Calculations on a 2D form of Bi₂Sb₂SeTe₂S₃ with PBE0@PBE yield a calculated band gap of 1.38 eV.
Calculations on B2NP (space group R3m) (-0.8% biaxial strain in the (0001) plane) with DFT (LDA) yield a calculated band gap of 0.00 eV.
With DFT-r2SCAN, we obtain for Nb3Ru6Co2Ni (space group Pmm2) a calculated band gap of 0.00 eV.
With DFT-PBEsol, we obtain for Sn₆Cu₃AuCo₂ (space group P312) (uniaxial ε_[112̄0] = +3.6%, ε⊥ = 0) a calculated band gap of 0.00 eV.
With WC, we obtain for InGaTe2 (space group I222) (+1% biaxial strain in the (100) plane) a calculated band gap of 0.00 eV.
Calculations on CeSrO₃ (space group P3m1) with DFT-PBEsol yield a calculated band gap of 1.91 eV.
With DFT-PBEsol, we obtain for Ti₃Hf₂N₅ (space group R3̄m) (+1.6% uniaxial strain parallel to [0001]) a calculated band gap of 0.00 eV.
Calculations on NbMo2 (space group P-3m1) with r2SCAN+rVV10 yield a calculated band gap of 0.00 eV.
Calculations on LiKH₂S₂ (space group P4̄m2) (P = 8 GPa) with GW (G0W0@LDA) yield a calculated band gap of 4.14 eV.
With DFT-PBE, we obtain for TaLaO₄ (space group P2/c) a calculated band gap of 3.98 eV.
Calculations on MoTi₂ZrN₄ (space group R3m) (P = 4.5 GPa) with DFT-PBE yield a calculated band gap of 0.00 eV.
With RPBE, we obtain for HfZr₃O₈ (space group Pmm2) (+3% uniaxial strain parallel to [001]) a calculated band gap of 4.24 eV.
With HSE06@PBE, we obtain for Al₂GaAs₃ (space group Cm) a calculated band gap of 2.06 eV.
Calculations on a 2D form of ZrSeTe (uniaxial strain of -1% in the sheet plane, transverse to the shortest primitive vector) with DFT-r2SCAN yield a calculated band gap of 0.00 eV.
Calculations on SrKCO₃F (space group P6̄m2) (+3% (112̄0) biaxial strain) with LAK yield a calculated band gap of 4.06 eV. When unstrained SrKCO3F (P-6m2) is measured, the optical gap is 6.36 eV (single crystal, UV transmission cut-off wavelength).
Calculations on In3GaTe4 (space group P3m1) with PBE0@PBE yield a calculated band gap of 1.24 eV.